{"compound": "tetragonal UPSe", "space_group": "P4/nmm, No. 129", "system": "+1.6% uniaxial strain parallel to [001]", "method": "hybrid DFT (HSE06)", "net moment [μB/atom]": 0.72, "experimental value": "unstrained UPSe (I4/mmm): saturation moment per atom 0.3433 μB (5 K, spontaneous moment from easy-axis magnetisation)"}
{"compound": "Ca3Ga3Si2TaO14", "space_group": "P321", "method": "MACE-MPA-0 (machine-learned potential)", "energy of formation [eV/atom]": -2.82}
{"compound": "tetragonal IrCu", "space_group": "I41/amd, No. 141", "method": "SevenNet-0 (machine-learned potential)", "elastic constant C44 [GPa]": 85.77, "Poisson's ratio (Hill average)": 0.401, "longitudinal speed of sound in a polycrystal [km/s]": 4.457, "transverse speed of sound in a polycrystal [km/s]": 1.812, "elastic Debye temperature [K]": 258.0}
{"compound": "rhombohedral BiAlO3", "system": "biaxial ε_∥ = +2%, (10-10) plane", "method": "DFT (PBEsol)", "energy relative to the unstrained cell [meV/atom]": 6.118, "mean in-plane stress, positive in tension [GPa]": 4.603}